- Zn2Sn2As3P (C2): r²SCAN+rVV10 lattice contribution to the thermal conductivity along a at room temperature (Boltzmann transport, r2SCAN functional) 18.81 W/mK, lattice thermal cond. κ_latt ∥ b (T = 300 K, r2SCAN, Boltzmann eq.) 18.72 W/mK, phonon thermal conductivity along the c axis at room temperature from r2SCAN Boltzmann transport calculations 17.57 W/mK, phonon mean free path at 50% cumulative lattice thermal conductivity at room temperature (BTE, r2SCAN) 335.2 nm, isotope-pure κ_ph at room temperature, averaged over directions (BTE, r2SCAN) 19.08 W/mK, four-phonon contribution to the total scattering rate of heat-carrying phonons at room temperature (BTE, r2SCAN) 9.9 %; vs experimental value: ZnSnP0.5As1.5 (alloy, I-42d): thermal conductivity = 2.8 W/(m K) (300 K, flash thermal diffusivity)